Calculated properties

1. intermetallic HfV4W (F-43m, No. 216): r²SCAN (remark: doubtful) λ 1.779, mean free path le of conduction electrons at 300 K 1.179 nm
2. intermetallic MoPtNi2 (Pmm2, No. 25): GGA-PBEsol (remark: doubtful) λ 0.294
3. intermetallic WRhCu4 (F-43m, No. 216): r²SCAN λ 0.808, mean free path le of conduction electrons at 300 K 1.788 nm
4. intermetallic LaPdGa (Imm2, No. 44): GGA-PBEsol λ 0.513, mean free path le of conduction electrons at 300 K 4.118 nm
5. Zr4C3N (Cmmm, No. 65): GGA-PBEsol λ 0.352, mean free path le of conduction electrons at 300 K 11.16 nm
6. RuB2-type osmium diboride, P = 1.5 GPa: GGA-PBEsol λ 0.466, mean free path le of conduction electrons at 300 K 6.746 nm [measured: OsB2 (orthorhombic, Pmmn) at ambient pressure: electron–phonon coupling constant 0.41 (ceramic, by McMillan's formula, heat capacity and Tc)]
7. intermetallic Ru2CuNi (Pmm2, No. 25): r²SCAN λ 0.339, mean free path le of conduction electrons at 300 K 5.899 nm
8. intermetallic Mo3W5 (Pmm2, No. 25), cell parameters taken from Nb3W5: r²SCAN λ 0.281, mean free path le of conduction electrons at 300 K 9.717 nm
9. tungsten molybdenum germanide WMoGe4 (Cmmm, No. 65): GGA-PBEsol λ 0.312, mean free path le of conduction electrons at 300 K 9.567 nm
10. palladium diantimonide (Pnnm, No. 58): r²SCAN λ 0.302, mean free path le of conduction electrons at 300 K 11.03 nm
11. intermetallic MoVW2 (F-43m, No. 216): r²SCAN λ 0.205, mean free path le of conduction electrons at 300 K 20.87 nm
12. IrO2 (P42/mnm), +1% uniaxial strain along [110]: GGA-PBEsol λ 0.157, mean free path le of conduction electrons at 300 K 15.96 nm
13. hafnium scandium boride HfScB4 (P6/mmm, No. 191), (2+2) SL: GGA-PBEsol (remark: doubtful) λ 0.292
14. LuAu2In (Fm-3m): r²SCAN λ 0.672, mean free path le of conduction electrons at 300 K 6.532 nm
15. intermetallic Au3Pd (Pmm2, No. 25): GGA-PBEsol λ 0.126, mean free path le of conduction electrons at 300 K 35.16 nm
16. NbW (Cmmm): GGA-PBEsol λ 0.273, mean free path le of conduction electrons at 300 K 16.30 nm
17. intermetallic TiV4W (F-43m, No. 216): GGA-PBEsol (remark: doubtful) λ 1.159, mean free path le of conduction electrons at 300 K 1.458 nm
18. lanthanum aluminum silicide La2AlSi2 (Immm, No. 71), cell parameters taken from La2InSi2: GGA-PBEsol λ 0.950, mean free path le of conduction electrons at 300 K 3.128 nm
19. NbAl (Cmcm): GGA-PBEsol λ 0.275, mean free path le of conduction electrons at 300 K 9.923 nm
20. intermetallic W2Ti (Cmmm, No. 65): r²SCAN λ 0.669, mean free path le of conduction electrons at 300 K 4.404 nm
21. intermetallic CoCuAl2 (Cmme, No. 67): r²SCAN (remark: doubtful) λ 0.113, mean free path le of conduction electrons at 300 K 79.39 nm
22. yttrium nickel borocarbide (I4/mmm, No. 139), biaxially strained by -2.4% in the (100) plane: GGA-PBEsol λ 0.419, mean free path le of conduction electrons at 300 K 5.798 nm
23. intermetallic YRhPtPd (Pmmm, No. 47): r²SCAN λ 0.448, mean free path le of conduction electrons at 300 K 4.544 nm
24. PdNiGe2 (Pmc21): r²SCAN λ 0.278, mean free path le of conduction electrons at 300 K 10.55 nm
25. B4N3As (P3m1, No. 156), (0001)-plane biaxial strain: +2.4%, cell clamped out of plane: r²SCAN (remark: doubtful: the k-mesh, or the interpolation on it, may be too coarse) λ 0.560
26. V2Ta2CN (Imm2, No. 44): GGA-PBEsol (remark: doubtful) λ 0.878, mean free path le of conduction electrons at 300 K 1.263 nm
27. C54-titanium disilicide, biaxially strained by -1.6% in the (100) plane: GGA-PBEsol λ 0.252, mean free path le of conduction electrons at 300 K 14.00 nm
28. intermetallic MgScRh4 (F-43m, No. 216), cell parameters taken from MgLaRh4: GGA-PBEsol λ 0.722, mean free path le of conduction electrons at 300 K 2.706 nm
29. zirconium tungsten nitride ZrW2N3 (Cm, No. 8): r²SCAN λ 0.625, mean free path le of conduction electrons at 300 K 4.056 nm
30. intermetallic Ru3AuAl4 (Pmmm, No. 47): r²SCAN λ 0.105, mean free path le of conduction electrons at 300 K 41.49 nm
31. intermetallic Mg3Ca (Fm-3m, No. 225), cell parameters taken from Mg3La: r²SCAN λ 0.291, mean free path le of conduction electrons at 300 K 12.59 nm
32. titanium hafnium molybdenum carbide Ti2HfMoC4 (P2/m, No. 10), cell parameters taken from Ti2WMoC4: r²SCAN λ 0.802, mean free path le of conduction electrons at 300 K 4.039 nm